Computed values

## stannite-type Cu$_2$HgSnSe$_4$
DFT-r2SCAN results
lattice parameter a: 5.864 Å
cell parameter along the c axis: 11.48 Å
observed: a = 5.818 Å (tetragonal)

## Zr3CN2 [P-3m1]
DFT-PBEsol results
lattice parameter a: 3.253 Å
cell parameter along the c axis: 7.950 Å

## monoclinic Nb$_2$FeNiS$_2$ [Pm, no. 6], Sb atom occupying a Nb lattice site (site 2 of 2), 12.5% Sb substitution
DFT-PBE results
remark: doubtful
lattice parameter a: 4.922 Å
b-axis lattice constant: 3.606 Å
cell parameter along the c axis: 5.118 Å
⟨d⟩ from the doped site to its 8 NNs: 2.744 Å
relative change in volume per atom: 2.145 %

## orthorhombic CrSb$_2$ [Pnnm, no. 58]
DFT-PBE results
remark: not the ground state
lattice parameter a: 5.966 Å
b-axis lattice constant: 6.895 Å
cell parameter along the c axis: 3.458 Å
calculated density: 6.900 g/cc
mean nearest-neighbour distance: 2.725 Å
minimum distance between any two atoms: 2.725 Å
observed: a = 6.025, b = 6.871 Å (marcasite, X-ray diffraction, on the paper's own axes), density 7.25 g/cm³ (loellingite, 80 K)

## CuS2 [Pa-3], Mn substituting for Cu, 1 in 8
DFT-PBE results
lattice parameter a: 5.805 Å
⟨d⟩ from the doped site to its 6 NNs: 2.343 Å
relative change in volume per atom: -0.880 %

## alumotantite (AlTaO$_4$), Nb atom occupying a Ta lattice site, 1 out of 8
DFT-r2SCAN results
lattice parameter a: 4.473 Å
b-axis lattice constant: 11.29 Å
cell parameter along the c axis: 4.759 Å
⟨d⟩ from the doped site to its 6 NNs: 2.005 Å
relative change in volume per atom: 0.032 %

## hcp Os
DFT-PBEsol results
lattice parameter a: 2.728 Å
cell parameter along the c axis: 4.314 Å
calculated density: 22.72 g/cc
mean nearest-neighbour distance: 2.671 Å
minimum distance between any two atoms: 2.671 Å
observed: a = 2.73, c = 4.32 Å (hexagonal), density 22.57 g/cm³ (hcp, 293 K)

## C54 TiSi2 [Fddd], Mo substituting for Ti, 1 in 12
DFT-PBEsol results
lattice parameter a: 4.750 Å
b-axis lattice constant: 8.165 Å
cell parameter along the c axis: 8.490 Å
⟨d⟩ from the doped site to its 10 NNs: 2.658 Å
relative change in volume per atom: -0.474 %

## Mo2Se3Te [Pmn21]
PBE+D3(BJ) results
lattice parameter a: 3.326 Å
b-axis lattice constant: 13.06 Å
cell parameter along the c axis: 5.750 Å

## triclinic SiO$_2$ [P1, no. 1], B atom occupying a Si lattice site (site 1 of 4), 1 out of 8
DFT-PBE results
lattice parameter a: 4.821 Å
b-axis lattice constant: 7.211 Å
cell parameter along the c axis: 6.938 Å
⟨d⟩ from the doped site to its 4 NNs: 1.475 Å
relative change in volume per atom: -6.059 %

## trigonal Al$_4$As$_3$Bi [P3m1, no. 156]
DFT-PBEsol results
lattice parameter a: 4.118 Å
cell parameter along the c axis: 13.59 Å

## In4Se3S [P3m1]
PBE+D3(BJ) results
lattice parameter a: 3.995 Å
cell parameter along the c axis: 16.62 Å

## monoclinic InB$_5$N$_6$ [Cm, no. 8], C atom occupying a N lattice site (site 4 of 4), 16.7% C substitution
rev-vdW-DF2 results
lattice parameter a: 4.498 Å
b-axis lattice constant: 7.717 Å
cell parameter along the c axis: 6.663 Å
⟨d⟩ from the doped site to its 3 NNs: 1.582 Å
relative change in volume per atom: 3.784 %

## monoclinic LuScSi$_2$O$_7$ [C2, no. 5], Cd atom occupying a Sc lattice site, 1 out of 4
DFT-PBE results
lattice parameter a: 6.701 Å
b-axis lattice constant: 8.830 Å
cell parameter along the c axis: 4.767 Å
⟨d⟩ from the doped site to its 6 NNs: 2.327 Å
relative change in volume per atom: 1.925 %

## trigonal ordered Sn$_{0.25}$Ge$_{0.75}$ [P3m1, no. 156], P atom occupying a Sn lattice site (next to 1 Ge and 3 Sn), 16.7% P substitution
DFT-r2SCAN results
lattice parameter a: 4.158 Å
cell parameter along the c axis: 20.29 Å
⟨d⟩ from the doped site to its 4 NNs: 2.521 Å
relative change in volume per atom: -2.050 %

## Ta4N5 [I4/m]
DFT-r2SCAN results
lattice parameter a: 6.861 Å
cell parameter along the c axis: 4.269 Å
observed: a = 6.835, c = 4.272 Å

## monoclinic PtCu$_5$ [C2/m, no. 12]
DFT-PBE results
lattice parameter a: 4.529 Å
b-axis lattice constant: 7.875 Å
cell parameter along the c axis: 4.510 Å
calculated density: 11.19 g/cc
mean nearest-neighbour distance: 2.599 Å
β angle of the conventional unit cell: 108.9 deg

## hexagonal diamond Si
DFT-r2SCAN results
lattice parameter a: 3.829 Å
cell parameter along the c axis: 6.336 Å
observed: a = 3.8, c = 6.28 Å (δ-Si, α-La type, decompressed from β-Si)

## delta1-MoN
DFT-PBEsol results
lattice parameter a: 2.846 Å
cell parameter along the c axis: 2.827 Å
calculated density: 9.207 g/cc
mean nearest-neighbour distance: 2.168 Å
minimum distance between any two atoms: 2.168 Å
observed: a = 2.87, c = 2.81 Å (Bh); MoN (phase not stated): density 9180 kg/m³, or 9.18 g/cm³

## LaYO3 [P3m1]
DFT-PBEsol results
lattice parameter a: 3.779 Å
cell parameter along the c axis: 5.912 Å

## TaZnB4 [Pmmm], C substituting for B (site 2 of 2), 12.5% C
DFT-PBE results
lattice parameter a: 3.003 Å
b-axis lattice constant: 3.475 Å
cell parameter along the c axis: 5.235 Å
⟨d⟩ from the doped site to its 3 NNs: 1.686 Å
relative change in volume per atom: -0.450 %

## YCI, Sc atom occupying an Y lattice site in a sheet, 1 out of 8
DFT-PBE results
lattice parameter a: 3.885 Å
b-axis lattice constant: 7.308 Å
vertical height h between the lowest and highest atoms: 6.963 Å
⟨d⟩ from the doped site to its 5 NNs: 2.514 Å
ΔA$_{atom}$/A$_{atom}$: -0.811 %

## rhombohedral KYS$_2$ [R$\bar{3}$m, no. 166], Cl atom occupying a S lattice site, 1 out of 26
DFT-r2SCAN results
lattice parameter a: 4.038 Å
cell parameter along the c axis: 21.94 Å
⟨d⟩ from the doped site to its 3 NNs: 2.935 Å
relative change in volume per atom: -0.259 %

## A15 Mo$_3$Pt, Au atom occupying a Pt lattice site, 12.5% Au substitution
DFT-PBEsol results
lattice parameter a: 4.962 Å
⟨d⟩ from the doped site to its 12 NNs: 2.789 Å
relative change in volume per atom: 0.273 %